DFT results

Ba2YNbO6 (space group Fm-3m); r²SCANh; cell volume per atom: 15.0 Å3/atom [experiment: volume 14.99 Å³/atom (diffraction)]
Y₄Bi₃Te (space group R-3m); r²SCAN+rVV10; cell volume per atom: 30.7 Å3/atom
AgZn₂AlO₄ (space group I-42m); HSE06; cell volume per atom: 12.2 Å3/atom
Mn₂CrSbO₆ (space group R3); r²SCAN+U; cell volume per atom: 11.3 Å3/atom [experiment: Mn2CrSbO6 (P21/c): volume 10.63 Å³/atom (300 K, diffraction)]
inverse Heusler Fe₂CoGa; r2SCAN; cell volume per atom: 11.7 Å3/atom [experiment: Fe2CoGa (Fm-3m): volume 11.99 Å³/atom (diffraction)]
BaAu₃Bi₃ (space group Pmmn); PBEsol; cell volume per atom: 27.0 Å3/atom
YZnAsO (space group P4/nmm); r²SCAN+rVV10; cell volume per atom: 17.0 Å3/atom
LiB₆C (space group Amm2); r2SCAN; cell volume per atom: 7.4 Å3/atom